1. Pb₂Pd [I4/mcm]: PET-OMat-S (machine-learned potential) formation energy from the elements -0.20 eV/atom
2. Zr2IrPdNi4Si8 [Pm]: SCAN (remark: doubtful: it includes the strain energy of another functional's geometry) formation energy from the elements -0.54 eV/atom
3. InAl₃Mg₁₀ [Cm]: r2SCAN meta-GGA (remark: doubtful: it includes the strain energy of another functional's geometry) formation energy from the elements -0.01 eV/atom
4. SnHfS₄ [C2/m], ultrathin sheet, layer number N = 1: PBE+D3(BJ) formation energy from the elements -0.99 eV/atom
5. AlB2-type hafnium diboride: PET-OMAD-S (machine-learned potential) formation energy from the elements -1.05 eV/atom [measured: formation enthalpy = -336.6 kJ/mol (hexagonal, 298 K)]
6. VBiC₂ [P6₃mc]: PBE+D3(BJ) formation energy from the elements 0.93 eV/atom
7. CuPt-ordered GaInAs₂: PET-OMat-S (machine-learned potential) formation energy from the elements -0.26 eV/atom
8. ReMo₂S₅Se [Cm], ultrathin sheet, layer number N = 1: DFT-LDA formation energy from the elements -0.81 eV/atom
9. Fe₂LaSi₂ [I4/mmm]: PET-OMat-S (machine-learned potential) formation energy from the elements -0.61 eV/atom
10. ZrHfPb₂O₆ [R3m]: DFT (PBE) formation energy from the elements -2.55 eV/atom
11. ScBSe₃ [I-4m2]: DFT-LDA (remark: doubtful: it includes the strain energy of another functional's geometry) formation energy from the elements -0.70 eV/atom
12. Cd₂MgTeS₂ [Cc]: r2SCAN meta-GGA formation energy from the elements -0.95 eV/atom
13. Zn₂Cu₅ [R-3m]: r2SCAN meta-GGA (remark: doubtful: it includes the strain energy of another functional's geometry) formation energy from the elements -0.02 eV/atom
14. Zr₃HfN₄ [Pm-3m]: r2SCAN meta-GGA formation energy from the elements -1.99 eV/atom
15. Li2NbBiO6 [R-3]: DFT-LDA (remark: doubtful: it includes the strain energy of another functional's geometry) formation energy from the elements -2.17 eV/atom
16. HfZrGeSiO8 [I-4]: MACE-MPA-0 (machine-learned potential) formation energy from the elements -2.98 eV/atom
17. Pt₃Cs₂S₂Se₂ [Fmm2]: DFT (PBEsol) formation energy from the elements -0.74 eV/atom
18. CsK3Cl4 [Im-3m]: r2SCAN meta-GGA formation energy from the elements -2.15 eV/atom
19. Cd₄Se₂STe [Pm]: AM05 formation energy from the elements -0.52 eV/atom
20. Ba₅Si₃ [P4/ncc]: MACE-MPA-0 (machine-learned potential) formation energy from the elements -0.34 eV/atom [measured: formation enthalpy = -339 kJ/mol (give or take 0.054, by Knudsen effusion)]
21. GaAl₃Nb₂Sc₂Sb₄ [Cm]: MACE-MPA-0 (machine-learned potential) formation energy from the elements -0.27 eV/atom
22. MoNbSe₄ [P-3m1]: DFT-LDA (remark: doubtful: it includes the strain energy of another functional's geometry) formation energy from the elements -0.80 eV/atom
23. CaZnHf2O4F4 [Cm]: SevenNet-0 (machine-learned potential) formation energy from the elements -3.20 eV/atom
24. Mg₃CdTe₄ [Pm]: DFT (PBEsol) formation energy from the elements -0.71 eV/atom